DFT results

Compound & Space group & Case & Method & Result & measured \\
\hline
RbMnZrF₇ & C2/m, no. 12 & - & r2SCAN+U+rVV10 & volume per atom 14.8 Å3/atom & RbMnZrF7 (P21/m): volume = 15.07 Å³/atom (293 K, diffraction) \\
(SF₃)(BF₄) & P4̄, no. 81 & (210) facet & r2SCAN+rVV10 & surface formation energy 0.08 J m-2 & - \\
NiCr(BO₃)₂ & R3̄, no. 148 & - & r2SCAN+U & ρ 4.40 g/cc & - \\
GaGeCN & P3m1, no. 156 & - & hybrid DFT (HSE06) & magnetic moment per atom 0.00 μB per atom & - \\
HoScHg & Pnma, no. 62 & - & DFT (PBEsol) & heat of formation -0.45 eV per atom & - \\
SiO(SeO3) & Pna21 & - & r2SCAN+rVV10 & magnetic moment per atom 0.00 μB per atom & - \\
La2Ga2Te & R-3m & - & r2SCAN+rVV10 & heat of formation -1.28 eV per atom & - \\
BIBO (BiB₃O₆) & - & - & r2SCANh & ion-clamped dielectric constant 3.21; lowest zone-center optical phonon frequency 136 cm-1; highest zone-centre phonon wavenumber with the longitudinal-optical (LO) correction 1546 cm-1 & electronic permittivity = 3.3 (monoclinic, single crystal, along c, 300 K, polarized IR reflectivity) \\